Computed values

formula, symmetry, case, method, remark, result, observed
SrAuZn₃, "Fmm2, orthorhombic", -, optPBE-vdW, -, V/N 22 Å³ per atom, -
In₅AlP₄Sb₂, "P3m1, trigonal", +0.75% axial strain in the [11̄00] direction, PBE0, doubtful, calculated smallest direct gap 0.439 eV, -
Li₃As, "Fm3̄m, cubic", -, WC, -, ΔE_f -0.7 eV/atom, "Li3As (P63/mmc): formation enthalpy = -340 kJ/mol, or -0.881 eV/atom"
Pb₂CGe, "R3m, rhombohedral", -, PBEsol, -, density of electronic states g(E) within roughly 0.2 eV on either side of the Fermi level 0.231 states/eV per atom; polycrystalline shear modulus in the Voigt-Reuss-Hill approximation 21.49 GPa; aggregate Young's modulus Y (VRH) 57.15 GPa; elastic constant C11 83.58 GPa; elastic constant C12 39.09 GPa; elastic constant C13 40.59 GPa, -
InAl₃Sb₂As₂, "Cm, monoclinic", (010) plane strained biaxially by +0.8%, PBEsol, -, V/N 27 Å³ per atom, -
SrSn₄Se₅, "Immm, orthorhombic", -1% axial strain in the [010] direction, HSE06, -, calculated smallest direct gap 0.508 eV, -
HPbSeBr, "C2/m, monoclinic", -, r2SCAN+rVV10, -, lattice parameter a 11.54 Å; b 4.338 Å; unit cell dimension c 9.091 Å; density 6.000 g/cm³; nearest-neighbor distance averaged over all atoms 2.198 Å; lattice angle β of the conventional cell 116.7 degrees, -
K3F2Br, Immm, +1.5% uniaxial strain along [100], SevenNet-0 (machine-learned potential), -, V/N 27 Å³ per atom, -
Sc2B, P-3m1, on the lattice of Sc2C, HSE06+D3(BJ), -, calculated energy gap 0.0 eV, -
YAl₂GaN₄, "Pmm2, orthorhombic", -, r2SCAN, without LO-TO splitting, highest Γ-point phonon frequency 722 1/cm, -
In4P2AsSb, P3m1, -, r2SCAN, -, lattice parameter a 4.315 Å; unit cell dimension c 14.23 Å; density 5.195 g/cm³; nearest-neighbor distance averaged over all atoms 2.615 Å; min. Sb–1NN distance 2.744 Å; maximum distance from Sb to its first-shell neighbors 2.833 Å, -
8H-SiC, "P6₃mc, hexagonal", -, PET-OMat-S (machine-learned potential), -, V/N 10 Å³ per atom, "volume = 10.34 Å³/atom (8-layer polytype, diffraction)"
ZrSn₂S₃Se₃, "P3m1, trigonal", -, PET-OMat-S+D3(BJ) (machine-learned potential), -, softest optical mode frequency at q = 0 (negative if unstable) 20.14 1/cm, -
Ta₂VCN₂, "Ama2, orthorhombic", -, HSE06, -, calculated energy gap 0.0 eV, -
Hg2Zn3S3Te2, R3m, -, r2SCAN0, -, calculated smallest direct gap 0.724 eV, -
Ba₄Mg₂Sb₃As, "Cm, monoclinic", -, LAK, -, electron effective mass m* 0.40 mₑ, -